Computed values

ordered Ga<sub>0.25</sub>Sc<sub>0.75</sub>N [P-43m] | PET-OMat-S (machine-learned potential) | lowest zone-center optical phonon frequency (negative if imaginary): 201.5 cm^-1
hexagonal close-packed zinc metal, under biaxial strain of +2.25% in the (11-20) plane | vdW-DF | lowest zone-center optical phonon frequency (negative if imaginary): 54.46 cm^-1
CuTh<sub>2</sub> [I4/mcm] | DFT (r2SCAN) | lowest zone-center optical phonon frequency (negative if imaginary): 27.54 cm^-1
AlGaScLuO<sub>6</sub> [Cm] | MACE-MPA-0 (machine-learned potential) | lowest zone-center optical phonon frequency (negative if imaginary): 97.73 cm^-1
ordered Si<sub>0.5</sub>Ge<sub>0.5</sub> [Pmm2] | PET-MAD-S 1.6 (machine-learned potential) | lowest zone-center optical phonon frequency (negative if imaginary): 72.52 cm^-1
Pb2ZrTiO6 [Pmm2] | DFT-PBE | lowest zone-center optical phonon frequency (negative if imaginary): 45.20 cm^-1
rock-salt sodium bromide [Fm-3m], +1% axial strain in the [001] direction | PBEsol+D3(BJ) | lowest zone-center optical phonon frequency (negative if imaginary): 145.6 cm^-1 | orientationally averaged electronic relative permittivity ε<sub>r</sub>,∞: 3.002 | polarization-averaged long-wavelength refractive index: 1.732 | refractive index difference n<sub>e</sub> − n<sub>o</sub>: 0.000; vs measured: unstrained NaBr (Fm-3m): electronic permittivity 2.6 (table mostly at 300 K), refractive index 1.6412 (at 589.3 nm)
TiSi (titanium monosilicide) [Cmmm], -1.6% axial strain in the [001] direction | PET-MAD-S 1.6 (machine-learned potential) | lowest zone-center optical phonon frequency (negative if imaginary): 154.2 cm^-1
ZrWC2 [R-3m] | MACE-MPA-0 (machine-learned potential) | lowest zone-center optical phonon frequency (negative if imaginary): 78.41 cm^-1
NbMnGe<sub>2</sub> [P2<sub>1</sub>] | PET-OMat-S (machine-learned potential) | lowest zone-center optical phonon frequency (negative if imaginary): 94.86 cm^-1
MoP [P-6m2], at 10 GPa | DFT-PBEsol | lowest zone-center optical phonon frequency (negative if imaginary): 432.8 cm^-1
PtZrS<sub>4</sub> [P2/m], under biaxial strain of -1.6% in the (100) plane | PBE+D3(BJ) | lowest zone-center optical phonon frequency (negative if imaginary): -118.2 cm^-1
Pb4Sn3Se7 [R-3m] | MACE-MPA-0 (machine-learned potential) | lowest zone-center optical phonon frequency (negative if imaginary): 23.40 cm^-1
As<sub>4</sub>N<sub>3</sub>F<sub>3</sub> [C2/m] | SevenNet-0 (machine-learned potential) | lowest zone-center optical phonon frequency (negative if imaginary): -324.0 cm^-1
AlGa<sub>2</sub>P<sub>2</sub>As [P3m1] | MACE-MPA-0+D3(BJ) (machine-learned potential) | lowest zone-center optical phonon frequency (negative if imaginary): 65.72 cm^-1
SbB7N8 [Amm2] | GFN1-xTB (tight binding) | lowest zone-center optical phonon frequency (negative if imaginary): -567.2 cm^-1
ReSTe [P-6m2] | PBE+D3(BJ) | lowest zone-center optical phonon frequency (negative if imaginary): 29.54 cm^-1
Al<sub>5</sub>InP<sub>6</sub> [Cm] | GFN1-xTB (tight binding) | lowest zone-center optical phonon frequency (negative if imaginary): 52.34 cm^-1
Cd2Zn2S3Se [P3m1], +0.5% biaxial strain in the (0001) plane | MACE-MPA-0 (machine-learned potential) | lowest zone-center optical phonon frequency (negative if imaginary): 18.76 cm^-1
B3 zinc monoxide, (111) biaxial strain, ε<sub>∥</sub> = +3%, ε<sub>⊥</sub> = 0 | DFT-PBEsol | lowest zone-center optical phonon frequency (negative if imaginary): 335.5 cm^-1
rutile TiO2 [P42/mnm] | r²SCAN+D3(BJ) | lowest zone-center optical phonon frequency (negative if imaginary): 87.00 cm^-1 | orientationally averaged electronic relative permittivity ε<sub>r</sub>,∞: 6.992 | polarization-averaged long-wavelength refractive index: 2.644 | refractive index difference n<sub>e</sub> − n<sub>o</sub>: 0.221; vs measured: electronic permittivity 7.37 (rutile, weighted mean over directions), refractive index 2.903 (rutile, at 589 nm, higher of two principal indices), size of the birefringence 0.2869 (rutile, at 589 nm, 298 K)
WReS3Se [P3m1] | optB88-vdW | lowest zone-center optical phonon frequency (negative if imaginary): 25.16 cm^-1
SnSiO4 [Cmmm], +1.6% biaxial strain in the (001) plane | rigid-ion Morse (force field) | lowest zone-center optical phonon frequency (negative if imaginary): -205.4 cm^-1
Cu<sub>3</sub>Ir [Fm-3m] | PET-OMat-S (machine-learned potential) | lowest zone-center optical phonon frequency (negative if imaginary): 141.6 cm^-1
ordered Hg<sub>0.5</sub>Zn<sub>0.5</sub>S [P3m1], -3% axial strain in the [11-20] direction | DFT-PBEsol | lowest zone-center optical phonon frequency (negative if imaginary): 36.02 cm^-1
IrSb<sub>3</sub> (iridium triantimonide) [Im-3] | DFT (r2SCAN) | lowest zone-center optical phonon frequency (negative if imaginary): 85.47 cm^-1
Hg<sub>2</sub>Cd<sub>2</sub>SeTe<sub>3</sub> [Pm] | SevenNet-0 (machine-learned potential) | lowest zone-center optical phonon frequency (negative if imaginary): 12.40 cm^-1
PtPdSi2 [Cc] | MACE-MPA-0 (machine-learned potential) | lowest zone-center optical phonon frequency (negative if imaginary): 45.10 cm^-1
InS [R3m] | PET-MAD-S 1.6+D3(BJ) (machine-learned potential) | lowest zone-center optical phonon frequency (negative if imaginary): 42.28 cm^-1
rutile GeO2 [P42/mnm] | DFT (r2SCAN) | lowest zone-center optical phonon frequency (negative if imaginary): 167.3 cm^-1
Bi<sub>2</sub>LaBa<sub>3</sub> [Immm] | DFT-PBEsol | lowest zone-center optical phonon frequency (negative if imaginary): 35.29 cm^-1
rhombohedral bismuth iron oxide [R3c], at 5 GPa | SevenNet-l3i5 (machine-learned potential) | lowest zone-center optical phonon frequency (negative if imaginary): 100.8 cm^-1